According to WC, intermetallic LiScPd2 in P4/mmm, No. 123 has a volume per atom of 15.2 Å³ per atom. At the rSCAN level, Sc6Ga2O in Fm-3m shows a volume per atom of 18.5 Å³ per atom. At the PET-MAD-S 1.6 (machine-learned potential) level, potassium hexabromohafnate in C2/m, No. 12 shows a volume per atom of 33.2 Å³ per atom. At the SG4 level, Ba4P2O in Cmce shows a volume per atom of 30.5 Å³ per atom. In the lab, unstrained InSb (F-43m) shows a volume of 33.98 Å³/atom (diffraction). According to DFT (LDA), indium(III) antimonide-I (under biaxial strain of +1.5% in the (111) plane) has a volume per atom of 34.4 Å³ per atom. In the lab, MgTiO3 (R-3) shows a volume of 10.26 Å³/atom (diffraction). According to DFT-HSE06, orthorhombic perovskite magnesium metatitanate has a volume per atom of 9.8 Å³ per atom. At the DFT-r2SCAN level, Zn4CdS3Te2 in P1, No. 1 shows a volume per atom of 23.9 Å³ per atom. At the PET-MAD-S 1.6 (machine-learned potential) level, Cu2HgSnSe3Te in Cm, No. 8 shows a volume per atom of 26.1 Å³ per atom. According to DFT-HSE06, AgGaCl3Br in P1, No. 1 (uniaxial [100] strain of +2%) has a volume per atom of 34.0 Å³ per atom. According to LAK, AlSiCN in P3m1, No. 156 has a volume per atom of 10.4 Å³ per atom. According to GAM, magnesium indium chloride (MgInCl3) in Pm-3m, No. 221 has a volume per atom of 26.0 Å³ per atom. At the PET-MAD-S 1.6 (machine-learned potential) level, magnesium cadmium telluride (MgCd3Te4) in Pmm2, No. 25 shows a volume per atom of 34.8 Å³ per atom. According to MACE-MPA-0 (machine-learned potential), La2PSb in P4/mmm, No. 123 has a volume per atom of 31.6 Å³ per atom. According to DFT-r2SCAN, intermetallic Co2AgAl2 in Cm, No. 8 (remark: doubtful) has a volume per atom of 13.6 Å³ per atom. At the DFT-r2SCAN level, Sr2Ca2Sb2S in I4/mmm, No. 139 shows a volume per atom of 33.0 Å³ per atom. At the LAK level, intermetallic TiOsTl2 in F-43m, No. 216 shows a volume per atom of 20.4 Å³ per atom.